Hf3O8Sn (#3) was studied in DFT-HSE06, where its static permittivity equals 18. Measurements on Hf3O8Sn (alloy, Pbcn) find a static permittivity of 13 (dielectric measurement).

Within DFT-r2SCAN, α-PbO2-type F2Mg is found to have a static permittivity of 5. Experiment gives F2Mg (P42/mnm) a static permittivity of 5.5.

Within DFT-HSE06, Bi2Si3O9 (P63/m) is found to have a static permittivity of 9.

Within DFT-r2SCAN, Ba3O13V4 (#15) is found to have a static permittivity of 10. Experimentally, it has a static permittivity of 9.6 (polycrystal, microwave dielectric measurement).

O7P2Sr2 (#2) was studied in DFT-HSE06, where its static permittivity equals 9. As measured, O7P2Sr2 (α, Pnma) has a static permittivity of 7.1 (ceramic, at microwave frequency).

Cl8Cs2Sr3 (#12) was studied in r2SCAN+rVV10, where its static permittivity equals 5.

Within DFT-r2SCAN, Al2O5Sr2 (#46) is found to have a static permittivity of 15.

Ca2O4Zr (#55) was studied in DFT-HSE06, where its static permittivity equals 18.